DFT results

In4Ga3P6As (R3m)
functional: PET-OMat-S (machine-learned potential)
volume: 24.5 Å³/atom

monoclinic Al1 Bi2 In3 Sb2 (Cm, no. 8)
functional: PBEsol
volume: 34.7 Å³/atom

trigonal Mo1 N1 Ta1 (P3m1, no. 156)
functional: PET-OMAD-S (machine-learned potential)
volume: 12.5 Å³/atom
experiment: Mo1 N1 Ta1 (P4/nmm): volume = 12.34 Å³/atom (diffraction)

ZrN (Fm-3m), at 9 GPa
functional: revPBE
volume: 11.9 Å³/atom
experiment: ZrN (Fm-3m) at ambient pressure: volume = 11.99 Å³/atom (diffraction)

rhombohedral Al3 As4 In2 Sb1 (R3m, no. 160)
functional: PBEsol
volume: 26.1 Å³/atom

hexagonal Mo1 S1 Se1 (P-6m2, no. 187), (0001)-plane biaxial strain: -2.25%
functional: LDA
volume: 17.6 Å³/atom

theta-aluminum(III) oxide (C2/m, no. 12), uniaxial [010] strain of -1.6%
functional: LDA
volume: 9.1 Å³/atom
experiment: unstrained Al2O3 (C2/m): volume = 9.37 Å³/atom (diffraction)

YScAs2 (P4/mmm)
functional: PBEsol
volume: 21.9 Å³/atom